formula; space group; system; functional; remark; result; lab value
CuIn5S4Se4; Cmm2; -1.5% uniaxial strain along [010]; DFT (r2SCAN); -; theoretical E_g (direct) 0.550 eV; -
ZnTiBi2; P3m1; +1.2% biaxial strain in the (0001) plane; DFT-PBE; -; "cell parameter a 4.429 Å; cell length c 7.272 Å; crystallographic density D_x 7.139 g/cm³; ⟨d_NN⟩ 2.780 Å; min. Zn–1NN distance 2.788 Å; longest center-to-vertex distance in the Zn coordination polyhedron 2.993 Å"; -
Al; -; -; DFT (r2SCAN); -; "near-Fermi-level density of states (DOS, window half-width ≈ 0.2 eV) 0.358 states/eV per atom; ⟨v_F⟩ 14.84 10⁵ m/s; G_H 40.91 GPa; Young's modulus (Voigt–Reuss–Hill average) 107.1 GPa; Voigt-Reuss-Hill Poisson ratio ν_VRH 0.308; polycrystalline longitudinal sound velocity 7.234 km s⁻¹"; shear modulus = 25 GPa, Young's modulus = 70 GPa (fcc), Poisson's ratio = 0.33 (>99.5% pure), longitudinal speed of sound = 6.42 km/s (approximate)
Sr2TiRuO6; P4/mmm; +0.75% equibiaxial strain in (001); DFT (LDA); -; theoretical energy band gap 0.00 eV; -
Na2CuF4; P21/c; -; PBE+D3; -; maximum local spin moment 0.761 μ_B; -
Mo4GaSe8; F-43m; +1.6% equibiaxial strain in (001); DFT-PBEsol; -; atomic volume 20.3 Å³ per atom; unstrained Mo4GaSe8 (F-43m): volume = 20.26 Å³/atom (diffraction)
ScGe2SbS5; P3m1; -; DFT-PBE; -; hole effective mass (harmonic mean over directions) 1.248 m_e; -
IrNi3Si8; P4/mmm; -; MACE-MPA-0 (machine-learned potential); -; "G_H 45.88 GPa; Young's modulus (Voigt–Reuss–Hill average) 126.2 GPa; stiffness matrix element C11 226.5 GPa; stiffness matrix element C12 128.3 GPa; stiffness matrix element C13 147.1 GPa; stiffness matrix element C33 226.3 GPa"; -
Hg2P3Cl; C2/c; -0.8% uniaxial strain along [100]; DFT-PBEsol; -; "longest center-to-vertex distance in the Hg coordination polyhedron 2.463 Å; average lateral strain 0.323 %"; -
Cu2Ga2S3Se; C2; -; vdW-DF-C09; -; average electron effective mass 0.11 m_e; -
Hf3TeSSe4; Cm; -; DFT-PBEsol; -; avg. NN distance at the Hf site (6 neighbors) 2.673 Å; -
SrCaTi2O6; Cmcm; +1% equibiaxial strain in (001); rigid-ion Morse (force field); -; "strain energy 1.893 meV/atom; average in-plane stress (tensile positive) 2.575 GPa"; -
MoReTe4; P-6m2; -; DFT-PBE; -; total magnetic moment per atom 0.09 μB/atom; -
NbMnCoAl; F-43m; -1.5% biaxial strain in the (001) plane, other dimensions held; DFT (r2SCAN); without LO-TO splitting; top zone-centre optical mode 361 cm^-1; -
Ge3C; P3m1; -; DFT-PBEsol; -; lowest zone-center optical phonon frequency (negative if imaginary) 48.21 cm^-1; -
cubic SrHfO3; Pm-3m; -1.6% uniaxial strain along [110]; DFT-PBEsol; -; theoretical energy band gap 3.64 eV; unstrained SrHfO3 (cubic perovskite, Pm-3m): band gap = 6.1 eV
Sn3GeSi2N8; Pm; +1.5% equibiaxial strain in (010); PBE0@PBE; -; theoretical E_g (direct) 2.972 eV; -
face-centered cubic Ru; -; -; DFT-PBEsol; -; "transverse sound velocity v_t of the polycrystalline aggregate 3.991 km s⁻¹; Debye temperature derived from elastic moduli 556.2 K"; "Ru (P63/mmc): Debye temperature = 600 K (0 K); Ru (hcp, P63/mmc): transverse speed of sound = 3740 m/s"
NbP; I41md; -3% uniaxial strain along [110], other dimensions held; WC; -; lowest zone-center optical phonon frequency (negative if imaginary) 189.2 cm^-1; -
Al3PAs2; Cm; -; DFT-PBEsol; -; "crystallographic density D_x 3.284 g/cm³; ⟨d_NN⟩ 2.406 Å; cell parameter a 6.869 Å; lattice parameter b 11.90 Å; cell length c 6.870 Å; angle β between the conventional lattice vectors a and c 109.5 deg"; -
Ba3ZrHf2O9; P4/mmm; -3% uniaxial strain along [001]; DFT (LDA); doubtful; hole effective mass (harmonic mean over directions) 1.186 m_e; -
CoPt2NiSi4; Pm; +2.25% shear, axes [001] and [010]; DFT-PBEsol; -; "⟨d_NN⟩ 2.304 Å; min. Pt–1NN distance 2.367 Å; longest center-to-vertex distance in the Pt coordination polyhedron 2.838 Å"; -
Au2In3Sn; R3m; -; PET-OMAD-S (machine-learned potential); -; lowest zone-center optical phonon frequency (negative if imaginary) 27.09 cm^-1; -
PdCoGe2; Pmn21; -; DFT-PBE; -; formation energy -0.22 eV atom⁻¹; -
BPO4; I222; +3% uniaxial deformation along [100], cell otherwise fixed; HSE06@PBE; -; theoretical E_g (direct) 7.903 eV; -
B8 MgTe; -; -; WC; doubtful: it includes the strain energy of another functional's geometry; E − E_WZ -20.51 meV/atom; -
InGe2TaTe8; Cm; uniaxial strain ε = +0.75% along [010]; rev-vdW-DF2; -; "near-Fermi-level density of states (DOS, window half-width ≈ 0.4 eV) 0.360 states/eV per atom; strain energy 0.120 meV/atom; stress along the uniaxial loading direction (positive for tension) 0.398 GPa"; -
Pb4SSe3; P4/mmm; -; DFT (r2SCAN); -; lowest zone-center optical phonon frequency (negative if imaginary) -48.24 cm^-1; -
Li3AuCr2O6; C2/m; -; DFT (r2SCAN); -; total magnetic moment per atom 0.00 μB/atom; -
HfTiV2N4; P2/m; -; MACE-MPA-0 (machine-learned potential); -; formation energy -1.38 eV atom⁻¹; -
CaF2-type NiSi2; -; -; DFT-PBE; -; "cell parameter a 5.448 Å; crystallographic density D_x 4.718 g/cm³; ⟨d_NN⟩ 2.359 Å"; a = 5.395 Å (fluorite), density = 4.83 g/cm³ (cubic, 298 K)
B2 AlRu; Pm-3m; -3% uniaxial strain along [111]; DFT-PBEsol; -; atomic volume 13.0 Å³ per atom; unstrained AlRu (Pm-3m): volume = 13.39 Å³/atom (diffraction)